At the DFT (PBEsol) level, the (11-20) surface of InGa2Al2As5 (R3m) (4.1 Å film) shows a ⟨dNN⟩ of 2.428 Å, a slab thickness between the outermost nuclei of 2.876 Å and a shortest interatomic distance d_min of 2.400 Å. In experiments on the (110) surface of AsGa (F-43m), the ionisation energy is 5.47 eV (single crystal, (110) face, cleaved surface, photoelectric yield spectra). At the WC level, the (110) AsGa surface (film thickness 16.3 Å) shows an ionization potential (IP) of 4.84 eV. According to SevenNet-l3i5 (machine-learned potential), NbSi₄Ti (F222, no. 22) has a formation energy per atom of -0.57 eV/atom. At the HSEsol level, the (010) CrN₃Ti₂ surface (Immm, no. 71) (film thickness 8.3 Å) shows a magnetization M of 0.43 μB per atom. At the DFT-LDA level, the (11-20) surface of Ge3SSeTe (P3m1) (9.9 Å film) shows an ionization potential (IP) of 4.89 eV. At the MACE-MPA-0 (machine-learned potential) level, TiNb2CN2 (I4mm) (remark: without LO-TO splitting) shows a highest Γ-point phonon frequency of 615 cm^-1. According to DFT (PBEsol), GaIn₂N₆Sc₃ (C2/m, no. 12) (remark: doubtful: it includes the strain energy of another functional's geometry) has a formation energy per atom of -1.14 eV/atom. According to DFT (PBEsol), AsGa₄In₂P₂Sb₃ (P1, no. 1) has a mean atomic volume of 26.3 Å3/atom. At the MACE-MPA-0 (machine-learned potential) level, AsK₄PZn (R3m, no. 160) shows a formation energy per atom of -0.43 eV/atom. According to r2SCAN meta-GGA, B₄CoFe₂Ni (Pm, no. 6) has an average DOS within approximately ±0.4 eV of the Fermi level of 0.407 states/eV per atom, a degree of spin polarisation around EF of -31.38 % and a largest atomic spin magnetic moment of 1.172 μ_B. According to MACE-MPA-0 (machine-learned potential), Sb₃ScY₂ (Immm, no. 71) has a Hill-averaged shear modulus GH of 36.38 GPa, a modulus of elasticity (Hill average) of 90.77 GPa, a maximum zone-centre phonon frequency ω_max of the modelled cell of 193.8 cm^-1, an alloy formation enthalpy from the Fm3̄m parent compounds YSb and ScSb of 17.81 meV atom⁻¹, a Hill-averaged Poisson ratio of 0.248 and a vL (polycrystal) of 4.361 km s⁻¹. According to PBE+D3(BJ), a free-standing 2D crystal of InSbSeTe₂ (R3m, no. 160) (thickness 1 layer) has a computed minimum vertical band gap of 0.622 eV. According to DFT (PBE), the (100) surface of IrNiSi2 (Pmn21) (5.2 Å film) has a vacuum work function of 4.80 eV. According to r2SCAN meta-GGA, a Ti dopant on a Ta site (site 1 of 2) in NbP₃Ta₂ (C2, no. 5) (sublattice concentration 1/10) has an average DOS within approximately ±0.4 eV of the Fermi level of 0.262 states/eV per atom. When Ba (Im-3m) is measured, the volume is 62.50 Å³/atom (5 K, diffraction). At the revPBE level, Ba (Im3̄m, no. 229) shows a mean atomic volume of 58.2 Å3/atom. At the r2SCAN meta-GGA level, the (110) CoMoSi surface (F4̄3m, no. 216) (film thickness 9.8 Å) shows a largest atomic spin magnetic moment of 0.258 μ_B. At the DFT (PBEsol) level, Au₂BaMn (P4/mmm, no. 123) shows an a-axis lattice constant of 3.425 Å, a c of 7.440 Å, a ρ_calc of 11.15 g/cm3, a ⟨dNN⟩ of 2.924 Å and a shortest interatomic distance d_min of 2.771 Å. At the GFN1-xTB (tight binding) level, As₄In₆PSb (Cm, no. 8) shows a Hill-averaged shear modulus GH of 14.27 GPa, a modulus of elasticity (Hill average) of 39.06 GPa, a Hill-averaged Poisson ratio of 0.368, an empirically estimated Vickers hardness of 2.155 GPa, a vL (polycrystal) of 3.530 km s⁻¹ and a shear sound speed (polycrystalline) of 1.611 km s⁻¹. According to DFT (PBEsol), the (11-20) surface of Y2PtPdBi2 (R3m) (4.7 Å film) has a ⟨dNN⟩ of 2.701 Å, a slab thickness between the outermost nuclei of 2.762 Å and a shortest interatomic distance d_min of 2.617 Å. Measurements on Si0.5Ge0.5 (alloy, amorphous) find an optical gap of 1.45 eV (film, hydrogenated a-Si,Ge:H, about 50 at.% Ge, glow discharge, Tauc plot). According to PBE0@PBE, the (110) surface of zinc-blende SiGe (F-43m) (9.9 Å film, hydrogen-capped) has a computed Eg of 2.44 eV. According to SevenNet-0 (machine-learned potential), C₂NbV (P4/mmm, no. 123) has a formation energy per atom of -0.40 eV/atom. According to DFT (PBEsol), Ir₂MoO₁₀W (Cm, no. 8) has a mean atomic volume of 13.0 Å3/atom. At the PW91 level, AlInSb₂ (P4̄m2, no. 115) (remark: doubtful: it includes the strain energy of another functional's geometry) shows an alloy formation enthalpy from the F4̄3m parent compounds AlSb and InSb of 10.93 meV atom⁻¹. Experimentally, InSb (F-43m) has a volume of 33.85 Å³/atom (diffraction). According to r2SCAN meta-GGA, InSb has a mean atomic volume of 35.2 Å3/atom.